DFT-HSE06 predicts that YNiGa (space group #187) has a calculated E_gap of 0.00 eV.
DFT-HSE06 predicts that LaAlO3 (space group P63/mmc) has a calculated E_gap of 5.02 eV. Experiment gives LaAlO3 (R-3c) a band gap of 5.6 eV (single crystal, optical measurement).